Fe2PtCo in I4/mmm, cell parameters taken from Fe2PtPd by DFT-PBE => total magnetic moment per atom 1.90 μB/atom
Cd4CuGaO6 in P2/m by DFT (LDA) => heat of formation -1.34 eV/atom
AlBN2 in P3m1, +2% biaxial strain in the (0001) plane by DFT (LDA) => effective mass of electrons 0.50 m0
ZrNb5N6 in Cmmm by DFT-PBE => mean atomic volume 11.0 Å3/atom
MnP3O9 in Cc by PBE+U => mean atomic volume 14.5 Å3/atom [lab value: MnP3O9 (Pccn): volume 12.66 Å³/atom (diffraction)]
NiCu2O4 in I4_1/a by revPBE => mean density of states in a window of roughly ±0.4 eV centred on E_F 0.530 states/eV per atom
Ti3VO8 in P-4m2, at 2.5 GPa by DFT-PBE => a 3.773 Å, lattice parameter c 9.521 Å, density ρ 3.951 g/cm^3, avg. NN distance r_NN 1.927 Å, minimum first-shell coordination distance d_min of V 1.915 Å, longest center-to-vertex distance in the V coordination polyhedron 1.942 Å
Ta2CN in P3m1, (0001) plane strained biaxially by -1% by DFT-r2SCAN => relative change in the (0001) interplanar spacing 0.913 %
WTiCN in P-3m1, (0001) plane strained biaxially by -1.5% by SevenNet-l3i5 (machine-learned potential) => mean atomic volume 10.0 Å3/atom
hexagonal WC by MACE-MPA-0 (machine-learned potential) => K_0 496 GPa [lab value: bulk modulus 421 GPa]
RuCo3 in Cmmm by MACE-MPA-0 (machine-learned potential) => K_0 212 GPa
Hg2ZnS3 in P3m1 by DFT-PBE (remark: doubtful: the k-mesh, or the interpolation on it, may be too coarse) => stiffness matrix element C44 16.99 GPa, ν_H 0.351, longitudinal sound velocity v_l (polycrystalline) 3.506 km s⁻¹, S-wave velocity of the polycrystalline material 1.678 km s⁻¹, Θ_D (elastic) 193.2 K
BiSbSeTe2, 2D sheet, under an in-plane biaxial strain of +1% by rSCAN => hole effective mass m_h* harmonically averaged over directions 0.559 m0
Y2Pd2SiTe in R3m by DFT (LDA) (remark: doubtful: the gap is so narrow that the bands may be inverted) => effective mass of electrons 0.38 m0
Ti2CuAl in Cmmm, at 2 GPa by DFT-PBE => mean density of states in a window of roughly ±0.2 eV centred on E_F 1.036 states/eV per atom, Fermi-surface average of v_F 3.008 10⁵ m/s
TiYAl2O6 in P4/mmm by optB88-vdW => total magnetic moment per atom 0.10 μB/atom
2H-InAs, (0001) plane strained biaxially by +1.5% by PET-OMAD-S (machine-learned potential) => strain energy E_s 4.101 meV/atom, mean in-plane stress (negative in compression) 1.522 GPa
MgAl3 in Cmmm, (001) plane strained biaxially by +1.5% by MACE-MPA-0 (machine-learned potential) => strain energy E_s 2.790 meV/atom, mean in-plane stress (negative in compression) 1.641 GPa
Mg3Cu5S7Se in P3m1 by DFT-PBEsol => mean atomic volume 19.3 Å3/atom
CuPt in P-6m2 by DFT-PBEsol => mean density of states in a window of roughly ±0.2 eV centred on E_F 0.411 states/eV per atom, Fermi-surface average of v_F 7.511 10⁵ m/s, unscreened plasma energy averaged over polarisation directions 6.963 eV, free-carrier plasma energy in the ab plane 7.717 eV, Drude ħω_p (c-axis component) 5.131 eV, product of resistivity and electron mean free path, averaged over directions 8.043 10⁻¹⁶ Ω m²
WNb3 in P2/m by DFT-PBEsol => mean atomic volume 16.9 Å3/atom
ordered Mg0.5Zn0.5Te in R3m by DFT-PBEsol => mean atomic volume 30.5 Å3/atom
GeWO5 in I4mm by DFT-PBE (remark: doubtful) => hole effective mass m_h* harmonically averaged over directions 1.443 m0
BaFBr in P4/nmm, on the lattice of BaFCl by DFT-PBEsol => low-frequency dielectric constant 7.7
Bi2O2Se in R-3m by PBE+D3 => heat of formation -0.73 eV/atom [lab value: Bi2O2Se (I4/mmm): formation enthalpy -437.7 kJ/mol, or -0.9072 eV/atom (298 K, temperature dependence of measured decomposition pressure)]
ordered W0.5Mo0.5S2, 2D sheet, under an in-plane biaxial strain of +2% by GFN1-xTB (tight binding) => strain energy E_s 8.973 meV/atom, avg. in-plane σ_2D (tension > 0) 2.279 N/m
delafossite LaCuO2 in R-3m, biaxially strained by +1.5% in the (0001) plane, cell otherwise fixed by DFT-PBE => avg. NN distance r_NN 1.988 Å, minimum first-shell coordination distance d_min of O 1.823 Å, longest center-to-vertex distance in the O coordination polyhedron 1.823 Å
SbTaCl8 in P2 by revPBE (remark: doubtful) => effective mass of electrons 2.41 m0
NaCoO2 in Pmmn by DFT-r2SCAN (remark: doubtful) => maximum site-projected spin moment 0.796 μB
ScIn2GaO6 in P-6m2, at 4 GPa by HSEsol => calculated E_g^dir 3.444 eV
In2PN in R3m by DFT-r2SCAN => heat of formation -0.05 eV/atom
Cs2RbI3 in I4/mmm, +3% uniaxial strain along [001], other dimensions held by DFT-PBE (remark: without LO-TO splitting) => highest phonon wavenumber at q = 0 (without LO–TO splitting) 61 cm^-1